Simulation summary

At the PBEsol level, SiC: 4H-SiC with 1 N added, and 1 C and 1 Si removed, in charge state −1, structure ea7ff3 shows an E − E_initial of 1.35 eV.

At the DFT (r2SCAN) level, the (100) surface of BaAcPd2P2 in P21 shows a specific surface energy of 0.76 J/m².

At the spin-polarised PBEsol level, Ru/Co3/Rh1/Ag2 shows an electron work function of 4.80 eV and a capping-layer work of separation W_sep of 5.34 J/m².

According to DFT (r2SCAN), PbPdSr (100) in Pnma, orthorhombic has a specific surface energy of 0.82 J/m².

At the r2SCAN+rVV10 level, the (0001) surface of CsCu3O2 in P-3m1 (another cut) (remark: may be polar) shows a specific surface energy of 0.75 J/m².

According to PBEsol, GaN: the GaN(10−10) surface with 1 O and 3 H added, structure 100ea5 has an E − E_initial of 0.11 eV.

According to DFT (r2SCAN), Ta6HfMg2O11 in P-3m1, trigonal has a bulk modulus of 211 GPa.

At the DFT (r2SCAN) level, HfLi2N2 in P-3m1, trigonal shows a magnetization M of 0.00 μB per atom.

According to PBE-D3(BJ), SiO2 in the laumontite (LAU) framework at 6 bar and 220 K has an E_rel (referenced to the quartz form) of 11.5 kJ/mol per T.

According to DFT (r2SCAN), BeK2O2 (100) in P21/c, monoclinic has a specific surface energy of 0.35 J/m².

According to r2SCAN, GaSe:Zn ([Zn] = 10^18.5 cm⁻³, growth temperature 900 °C, anion share 0.85) has a log10 hole carrier concentration (cm-3) of 17.67, a common logarithm of the compensating charge per cubic centimetre of 15.06, a log10 concentration at the solubility limit (at./cm³) of 18.68 and a μ − μ_sat of -0.0718 eV.

When BiOI (P4/nmm) is measured, the volume is 24.34 Å³/atom (295 K, diffraction). According to r2SCAN+D4, tetragonal BiOI in P4/nmm, tetragonal has a volume of 24.9 Å³/atom.

At the diode avalanche simulation with ionisation coefficients from HSE06-matched PBE bands and PBE phonons level, a doped AlGa2InAs4 layer (d = 0.5 µm, N = 1·10¹⁵ cm⁻³) shows a breakdown voltage of 19.8 V.

According to r2SCAN+rVV10, PbPdY (100) in F-43m, cubic has a specific surface energy of 1.24 J/m².

According to DFT (PBE), PtW (001) in P4/mmm, tetragonal has a specific surface energy of 2.47 J/m².

At the optB86b-vdW level, Sc2CBr2 in R-3m, rhombohedral shows a calculated density of 4.40 g/cc and an E_compound − E_competing phases of -40 meV per atom.